SbNO2F6 (Cmmm, #65) (at 4 GPa) was studied in r2SCAN+D3(BJ) (remark: doubtful: two programs disagree under rev-vdW-DF2), where its volume equals 11.5 Å³/atom. La3TiAl2O9 (P-3m1, #164) was studied in DFT (PBEsol), where its volume equals 11.1 Å³/atom. Ga3AlP2As2 (Fmm2, #42) (+1.5% biaxial strain in the (100) plane) was studied in MS2, where its volume equals 22.2 Å³/atom. Within HISS+SOC, Cd3Zn5S6Te2 (P3m1, #156) is found to have a volume of 23.8 Å³/atom. Within DFT (PBEsol), rhombohedral barium bismuthate (R-3, #148) is found to have a volume of 16.4 Å³/atom. In experiments on it, the volume is 16.52 Å³/atom (diffraction). H3Se2 (P1, #1) (at 3 GPa) was studied in DFT (LDA), where its volume equals 12.6 Å³/atom. Within rev-vdW-DF2, Ga7AlSe5S3 (P3m1, #156) (at 3 GPa) is found to have a volume of 22.0 Å³/atom. SiHI3 (P6_3, #173) (at 2 GPa) was studied in rVV10, where its volume equals 30.6 Å³/atom. Li2HSbS4 (P1, #1) was studied in hybrid DFT (HSE06), where its volume equals 21.7 Å³/atom. Zr2PdNiCu2In2 (P-4m2) was studied in DFT (r2SCAN), where its volume equals 16.5 Å³/atom. Nb4Ga2BC (P312, #149) was studied in DFT (PBEsol), where its volume equals 14.5 Å³/atom. Fe3Ru2Pt4Ni3 (P2/m) was studied in PET-OMat-S (machine-learned potential) (remark: not the ground state), where its volume equals 13.2 Å³/atom. PdCu (R-3m, #166) (at 6 GPa) was studied in BLYP, where its volume equals 14.1 Å³/atom. When PdCu (Pm-3m) at ambient pressure is measured, the volume is 13.34 Å³/atom (diffraction). Within r2SCAN+D3(BJ), NaHSe (P4/nmm) is found to have a volume of 20.7 Å³/atom. SrPbZr3O8 (Cm, #8) was studied in hybrid DFT (HSE06), where its volume equals 15.6 Å³/atom. PdCu4Ni2 (P-1, #2) was studied in DFT (r2SCAN), where its volume equals 11.7 Å³/atom. Within DFT (PBEsol), HfSn3O8 (P2) is found to have a volume of 12.0 Å³/atom. GeSn8C (R3m, #160) was studied in PET-OMAD-S (machine-learned potential), where its volume equals 29.4 Å³/atom. Within B3LYP, CrAs2 (P63/mmc) is found to have a volume of 17.6 Å³/atom. Within MACE-MPA-0 (machine-learned potential), Ca2Cd4Zn3Ga (P-4m2, #115) is found to have a volume of 22.9 Å³/atom. Cr5B3 (I4/mcm, #140) (at 6 GPa) was studied in hybrid DFT (HSE06), where its volume equals 8.7 Å³/atom. In experiments on Cr5B3 (I4/mcm) at ambient pressure, the volume is 9.18 Å³/atom (diffraction). Mn2SnGe (I4mm) (+2% biaxial strain in the (001) plane) was studied in r2SCAN-L, where its volume equals 15.5 Å³/atom. CdRhCl6 (R-3, #148) was studied in DFT (r2SCAN), where its volume equals 22.5 Å³/atom. RbTlAg2Te2 (P-3m1, #164) (P-3m1 order with 25% unlike pairs) was studied in DFT (PBEsol), where its volume equals 30.7 Å³/atom.